DFT results

Crystal	Symmetry	Case	Functional	Remark	Calculated energy band gap [eV]	lab value
Ga4TeSeS2	-	2D sheet	PBEsol+D3(BJ)	-	1.51	-
Si6GeSn5	#8	-	PBE+D3(BJ)	-	0.00	-
skutterudite CoP3	-	biaxially strained by +0.75% in the (111) plane	DFT-LDA	-	0.00	unstrained CoP3 (Im-3): optical gap = 0.45 eV (at an unstated temperature)
In8P3As5	#6	biaxially strained by -2% in the (001) plane	HSE06 hybrid DFT	-	0.78	-
silver copper mercury iodide AgCuHgI4	#16	+2.4% biaxial strain in (100), no Poisson relaxation	PBE0	-	1.65	-
Ba3ZrSn2O9	Cmmm	-	DFT (PBE)	-	1.92	-
BiPS4	I-4	-	DFT (PBEsol)	-	0.86	-
BiSb3S6	-	2D sheet, constrained to the BiSb3Se6 lattice	HSE06@PBE	-	1.09	-
SnNF	#216	-	WC	-	0.00	-
lead zirconium titanium oxide Pb3ZrTi2O9	#6	biaxially strained by +1.2% in the (001) plane	DFT (PBE)	-	1.97	-
lead cadmium fluoride PbCdF4	#123	[110] axis strained uniaxially by -1.5%	HSE06@PBE	-	4.40	-
NaSbTe2	#166	[0001] axis strained uniaxially by +3.6%	GLLB-SC	-	1.47	unstrained NaSbTe2 (alloy, Fm-3m): band gap = 0.47 eV
rhombohedral CsGeCl3	R3m	-0.75% uniaxial strain along [1-100]	GW (G₀W₀@LDA)	-	3.67	-
W3MoSe2Te6	#6	biaxially strained by +0.5% in the (001) plane	optB88-vdW	-	0.00	-
strontium calcium ruthenium oxide SrCaRu2O6	#121	uniaxial strain ∥ [100]: +3%, transverse dimensions constant	DFT (PBE)	-	0.00	-
SiGe2N4	#122	-	PBEsol+D3(BJ)	-	2.60	-
Ga3Al3Sb5P	P3m1	-	HSE03	-	0.00	-
La2S2Te	#164	constrained to the Nd2S2Te lattice	HSEsol	-	2.61	-
gallium aluminum antimonide GaAlSb2	#156	-	RPBE	doubtful: the gap is so narrow that the bands may be crossed or inverted	0.07	-
calcium zirconium nickel germanide CaZrNi4Ge4	#12	-	DFT (PBE)	-	0.00	-
aluminum vanadium oxide AlVO4	#119	biaxially strained by +1% in the (100) plane	PBE0	-	2.38	-
CoNiSi4	R-3m	+3% biaxial strain in the (0001) plane, other dimensions held	PW91	-	0.00	-
indium aluminum nitride InAlN2	#160	at a pressure of 6 GPa	WC	-	0.99	Al0.5In0.5N (alloy, wurtzite, P63mc): optical gap = 2.56 eV (film, sputtered on sapphire, degenerate n-type 10^20-10^21 cm-3, Burstein-Moss shifted)
Sc2GaN3	P4/mmm	-	HSEsol	-	1.18	-